Calculated properties

crystal	symmetry	system	theory	remark	result	measured
GeSiO4	F-43m	-	DFT-PBE	without LO-TO splitting	highest zone-center phonon frequency 1125 cm-1	-
NiPt₂IrSi₂	R-3m	at 2 gigapascals	DFT (LDA)	-	change in volume -1.044 %	-
CuAl₂	P4/mmm	-	DFT-PBEsol	-	bulk modulus 98 GPa	CuAl2 (I4/mcm): bulk modulus 113.4 GPa (4.2 K, ultrasonic pulse-echo)
molybdenum mononitride	P6₃/mmc	-	DFT-PBEsol	-	lattice constant a 2.834 Å; lattice constant c 11.30 Å; density 9.290 g/cm³; mean distance to the nearest neighbour 2.147 Å	MoN (hexagonal): density 9.18 g/cm³ (theoretical density)
CuS	P42/mmc	-	DFT-PBE	-	volume 18.3 Å³/atom	CuS (P63/mmc): volume 17.01 Å³/atom (diffraction)
graphite (carbon)	P6₃/mmc	-	rVV10	-	density 2.241 g/cm³; mean distance to the nearest neighbour 1.426 Å; lattice constant a 2.470 Å; shortest distance from C to another atom 1.426 Å	density 2.25 g/cm³ (graphite, fibre), a = 2.47, c = 6.724 Å (2H-graphite)
AlInPSb	P3m1	-	hybrid DFT (HSE06)	-	computed smallest direct gap 0.789 eV	-
V₃NbO₈	P2/m	shear strain of +3.6% between the [100] and [010] directions	MACE-MPA-0 (machine-learned potential)	-	energy relative to the unstrained cell 3.512 meV/atom; shear stress 2.832 GPa	-
Ga₄ZnMgO₈	F-43m	-	DFT-PBE	-	density 5.446 g/cm³; mean distance to the nearest neighbour 2.004 Å; lattice constant a 8.460 Å; mean distance from the Ga site to its 6 nearest neighbours 2.024 Å	-
Sn₂GeSi₅	Pmm2	-	DFT-PBE	-	lowest optical phonon at the zone centre (negative if imaginary) 61.91 cm⁻¹	-
Sn₂Hf₂TeS₃Se₄	-	nanosheet, -1% in-plane biaxial strain	DFT-PBE	-	mean distance to the nearest neighbour 2.594 Å; height between the outermost atoms 3.408 Å; shortest distance from Hf to its first shell of neighbours 2.448 Å; longest distance from Hf to its first shell of neighbours 2.993 Å	-
8H-silicon carbide	-	-1.5% (10-10) biaxial strain	HSE06@PBE	-	computed smallest direct gap 3.841 eV	unstrained SiC (3C, F-43m): smallest direct gap 6.0 eV (298 K)
AlGaCu₂S₄	I-4	-	mBJ	-	computed smallest direct gap 1.711 eV	-
Cu2TaNbS6	Pmc21	-0.8% uniaxial strain along [010]	PET-OMAD-S (machine-learned potential)	-	energy relative to the unstrained cell 0.206 meV/atom; uniaxial stress, positive in tension -0.424 GPa	-
Bi₂LuO₄Cl	P4/mmm	(001) in-plane biaxial strain of -1.5%, no out-of-plane cell relaxation	PBEsol+D3	-	energy relative to the unstrained cell 6.965 meV/atom; mean in-plane stress, positive in tension -4.619 GPa	-
SnHfO₄	I4₁md	-	DFT-PBE	without LO-TO splitting	highest zone-center phonon frequency 746 cm-1	-
barium monosilicide	Cmcm	-	PET-MAD-S 1.6 (machine-learned potential)	-	volume 31.4 Å³/atom	volume 30.97 Å³/atom (diffraction)
ZrHfN₂	P4/mmm	P4/mmm-ordered, unlike-pair fraction 67%	PW91	-	density of states within about 0.4 eV of the Fermi level 0.307 states/eV per atom	-
calcium chloride	-	nanosheet, uniaxially strained in-plane by +3%, normal to a shortest lattice vector	HSE06@PBE	-	computed band gap 7.53 eV	-
Al₈P₇As	Cm	-	MS2	-	hole mass (harmonic mean over directions) 0.370 m_e	-
Bi₂AlGa	P-4m2	-	DFT-PBE	-	lowest optical phonon at the zone centre (negative if imaginary) 34.36 cm⁻¹	-
PbMgO₂	-	nanosheet, +2% in-plane biaxial strain	HSE06@PBE	-	computed smallest direct gap 2.933 eV	-
Sn3GeO8	Immm	-1.5% uniaxial strain along [010]	DFT-PBE	-	volume 11.8 Å³/atom	-
CuAu-ordered AlGaAs₂	-	+1% (001) biaxial strain	DFT-PBEsol	-	volume 23.2 Å³/atom	-